cristobalite-type BAsO4 (I-4), -0.75% biaxial strain in the (110) plane; PBEsol; calculated band-gap energy 4.39 eV
trigonal AlScCu2O4 (P-3m1); PW91; calculated band-gap energy 1.80 eV
tetragonal Ni2CuO3 (I4/mmm); PBE; calculated density 6.713 g/cm³; mean nearest-neighbour distance 2.060 Å
rhombohedral Al2O3 (R3m); rigid-ion Morse (force field); volume per atom 8.8 Å³ per atom; vs measured: Al2O3 (R-3c): volume 8.47 Å³/atom (300 K, diffraction)
rhombohedral TaCuO3 (R-3c); PBE; volume per atom 11.3 Å³ per atom
tetragonal BiTh2O2I (P4mm); MACE-MPA-0 (machine-learned potential); incompressibility 54 GPa
In2AlGaS6 (P1); PBEsol; volume per atom 23.8 Å³ per atom
ordered Cd0.5Zn0.5Br2, 2D sheet; PBE; CBM effective mass 0.35 m0
HfTiVN3 (P-3m1), P-3m1 order with 0% unlike pairs; PBE (remark: doubtful: it includes the strain energy of another functional's geometry); relative energy vs. P3m1 ordering 5.995 meV/atom
orthorhombic SnZnP2 (Fdd2), I-42d site ordering; LDA; volume per atom 21.8 Å³ per atom
orthorhombic ordered Sn0.5Si0.25Ge0.25O2 (Immm), biaxially strained by +2% in the (001) plane; PBE; d_max from Ge to its first coordination shell 2.016 Å; lattice strain Δd/d0 of the (001) planes -0.443 %
rhombohedral Lu2YScO6 (R32), pressurized to 12 GPa; MACE-MPA-0 (machine-learned potential); volume per atom 12.7 Å³ per atom